* BaPbHf2O6 in Cm: DFT (r2SCAN) (remark: doubtful) volume per atom 14.5 Å³ per atom
* Al4PAs3 in Amm2: B3PW91 computed E_gap 2.58 eV
* SrHfC3N6 in R3: DFT-PBEsol computed lowest direct band-gap energy E_dir 3.656 eV
* indium antimonide (InSb), freestanding sheet: PET-MAD-S 1.6 (machine-learned potential) frequency of the lowest Γ-point optical mode (negative values denote imaginary frequencies) 26.88 cm-1
* zinc telluride (ZnTe) in F-43m, +1.5% biaxial strain in the (110) plane, other dimensions held: DFT-PBEsol (remark: doubtful) ε_s 12.0 [measured: unstrained ZnTe (zincblende, F-43m): static permittivity = 10.1 (single crystal)]
* Pt6GeSi2 in P31m, at 4 GPa: DFT-PBEsol density of states within about 0.2 eV of the Fermi energy 0.178 states/eV per atom
* CdZn3S3Se in R3m: HSE06@PBE computed lowest direct band-gap energy E_dir 2.568 eV
* Pb3C2Ge in P3m1, at 2 GPa: DFT (LDA) volume per atom 20.8 Å³ per atom
* CuBaH3 in Pm-3m: DFT-PBE volume per atom 12.2 Å³ per atom
* PbCdSe2 in R-3m, -1.5% biaxial strain in the (0001) plane: SevenNet-0 (machine-learned potential) E_strained − E_unstrained 2.878 meV/atom, direction-averaged in-plane stress σ_ip (positive for tension) -1.171 GPa
* LuScAl2O6 in P21/c: PBE0+D3(BJ) computed E_gap 5.57 eV
* GaAl2BSb4 in Pmm2: DFT-PBEsol volume per atom 26.1 Å³ per atom
* LuAgSe2 in P212121: AM05 computed E_gap 1.22 eV
* K2TaSbO6 in Fm-3m: DFT-PBEsol formation enthalpy -2.22 eV atom⁻¹
* Au2ZnGeS4 in I-42m, at 4.5 GPa: DFT (r2SCAN) (remark: doubtful: the gap is so narrow that the bands may be crossed or inverted) computed E_gap 0.11 eV
* disilicon dinitride oxide (Si2N2O) in Cmc21: DFT-PBEsol (remark: without LO-TO splitting) maximum zone-center phonon frequency (no LO-TO splitting) 1053 cm-1
* GeSe2 in Ibam: PBE+D3(BJ) volume per atom 28.1 Å³ per atom
* HgCuSTe in R3m: PET-OMat-S (machine-learned potential) frequency of the lowest Γ-point optical mode (negative values denote imaginary frequencies) 24.29 cm-1
* CdHgZr2S6 in R32, -0.8% biaxial strain in the (0001) plane: PBE0@PBE computed E_gap 2.64 eV
* Cs2CuSbBr6 in P4/mmm: PET-OMAD-S (machine-learned potential) (remark: without LO-TO splitting) maximum zone-center phonon frequency (no LO-TO splitting) 150 cm-1
* SnGeSe4 in P-421m: DFT-PBEsol volume per atom 25.3 Å³ per atom
* SnCdS2 in P4mm: rev-vdW-DF2 formation enthalpy -0.37 eV atom⁻¹
* Fe7W in Im-3m: DFT-PBEsol formation enthalpy 0.02 eV atom⁻¹
* δ-dinickel silicide, +0.5% uniaxial strain along [001]: PET-OMAD-S (machine-learned potential) volume per atom 10.7 Å³ per atom [measured: unstrained Ni2Si (Pnma): volume = 10.92 Å³/atom (diffraction)]